Calculated properties

Formula  Symmetry  System  Theory  Remark  Result  expt.
alpha-tin  Fd3̄m  neutral F interstitial (Fᵢ), relative to the pure elements, supercell of 32 atoms  r2SCAN+D3(BJ)-ATM  doubtful  E_form -2.66 eV  -
InGaP₂(100) slab  Pmn2₁  slab thickness = 6.0 Å  LDA  doubtful: it includes the strain energy of another functional's geometry  surface energy σ 0.80 J/m^2  -
manganese phosphide  Pnma  -  PBE  -  net magnetization 0.68 μB/atom  saturation moment per atom = 0.65 μB (MnP type, saturation magnetisation)
GaAlAs₂(112̄0) slab  P3m1  slab thickness = 8.0 Å  HSE06@PBE  -  IP 5.73 eV  -
MgZnTe₂  P3m1  -  PET-MAD-S 1.6 (machine-learned potential)  -  V/N 31.1 Å³/atom  -
IrNi7Ge2Si6  Pm  neutral Si-on-Ge antisite (next to 1 Ir, 5 Ni and 2 Si), 32-atom cell, from the pure elements  r2SCAN  doubtful: it includes the strain energy of another functional's geometry  E_form -0.45 eV  -
tungsten disulfide  P6₃/mmc  ultrathin sheet, 2 ML  rev-vdW-DF2  -  IP 5.43 eV  WS2 (R3m): ionisation energy = 5.74 eV (film, 1 layer)
PbGe(112̄0) slab  R3̄m  slab thickness = 3.4 Å  PBE  -  vacuum work function 3.92 eV  -
Ru₂Pt  Immm  -  PBEsol  -  a 2.694 Å; b lattice parameter 3.786 Å; cell length c 8.158 Å  -
ScAlN₂  Pmn2₁  -  r2SCAN  -  V/N 11.9 Å³/atom  -
ScZnAlO₄  R3m  -  LDA  without LO-TO splitting  highest Γ-point phonon frequency 716 cm^-1  -
wurtzite aluminum arsenide(101̄0) slab  P6₃mc  slab thickness = 10.4 Å  HSE06  -  computed minimum direct band gap 2.406 eV  bulk AlAs (zinc blende, F-43m): smallest direct gap = 2.9 eV (photoresponse of surface barrier contact)
titanium aluminide(112̄0) slab  P6̄m2  slab thickness = 8.5 Å  PBEsol  -  surface energy σ 1.69 J/m^2  -
SnGeO₄(001) slab  P4̄2₁m  slab thickness = 6.1 Å  HSE06  -  electron affinity (EA) 6.17 eV  -
Pt₄GeSi₃  Pmc2₁  neutral Si vacancy (VSi) (site 2 of 3), cell size N_atoms = 32  PBEsol  -  density of states within about 0.4 eV of the Fermi energy 0.244 states/eV per atom  -
Pb2SnS3  P-3m1  neutral Sn vacancy, 24-atom cell, from the pure elements  PBE  doubtful: it includes the strain energy of another functional's geometry  E_form 1.24 eV  -